{"formula": "AlCuPt2", "sg": "#156", "xc": "PBEsol", "volume [Å³ per atom]": 14.0}
{"formula": "cubic gallium(III) arsenide", "case": "uniaxial strain ∥ [110]: -2.4%", "xc": "LDA", "volume [Å³ per atom]": 21.8, "experimental value": "unstrained GaAs (F-43m): volume 22.59 Å³/atom (diffraction)"}
{"formula": "zinc-blende ZnS", "sg": "F-43m", "case": "+1% uniaxial strain along [111]", "xc": "PET-MAD-S 1.6 (machine-learned potential)", "volume [Å³ per atom]": 19.7, "experimental value": "unstrained ZnS (F-43m): volume 19.84 Å³/atom (diffraction)"}
{"formula": "AlAg", "sg": "#164", "xc": "PBEsol", "volume [Å³ per atom]": 16.3, "experimental value": "AlAg (R-3m): volume 17.18 Å³/atom (diffraction)"}
{"formula": "NbTi", "sg": "#221", "xc": "r2SCAN", "volume [Å³ per atom]": 17.3}
{"formula": "ordered Cs0.25Li0.75F", "sg": "#221", "xc": "PET-OMAD-S (machine-learned potential)", "volume [Å³ per atom]": 16.3}
{"formula": "BeO", "sg": "Fm-3m", "xc": "LDA", "volume [Å³ per atom]": 5.8, "experimental value": "BeO (P63mc): volume 6.90 Å³/atom (diffraction)"}
{"formula": "2H-germanium", "xc": "Tersoff (force field)", "volume [Å³ per atom]": 22.6, "experimental value": "Ge (Fd-3m): volume 22.64 Å³/atom (298 K, diffraction)"}
{"formula": "vanadium aluminum carbide MAX phase", "sg": "#194", "case": "at p = 12 GPa", "xc": "r2SCAN", "volume [Å³ per atom]": 11.2}
{"formula": "CuRuTa2", "sg": "#99", "xc": "r2SCAN+D3(BJ)", "volume [Å³ per atom]": 15.1}
{"formula": "rock-salt TiN", "sg": "Fm-3m", "case": "at 1.5 GPa", "xc": "PET-MAD-S 1.6 (machine-learned potential)", "volume [Å³ per atom]": 9.5, "experimental value": "TiN (Fm-3m) at ambient pressure: volume 9.51 Å³/atom (diffraction)"}
{"formula": "tetragonal zinc difluoride", "xc": "PET-OMAD-S (machine-learned potential)", "volume [Å³ per atom]": 11.6, "experimental value": "volume 11.56 Å³/atom (293 K, diffraction)"}
{"formula": "iridium dioxide", "sg": "#136", "case": "at p = 1.5 GPa", "xc": "PET-MAD-S 1.6 (machine-learned potential)", "volume [Å³ per atom]": 10.6, "experimental value": "IrO2 (P42/mnm) at ambient pressure: volume 10.68 Å³/atom (diffraction)"}
{"formula": "α-nickel monosulfide", "xc": "vdW-DF2", "volume [Å³ per atom]": 15.1, "experimental value": "volume 13.71 Å³/atom (300 K, diffraction)"}
{"formula": "cubic boron arsenide", "sg": "#216", "case": "+3% biaxial strain parallel to (001)", "xc": "GFN1-xTB (tight binding)", "volume [Å³ per atom]": 13.6, "experimental value": "unstrained BAs (F-43m): volume 13.63 Å³/atom (diffraction)"}
{"formula": "GaScY2N4", "sg": "#166", "xc": "PET-OMat-S (machine-learned potential)", "volume [Å³ per atom]": 12.7}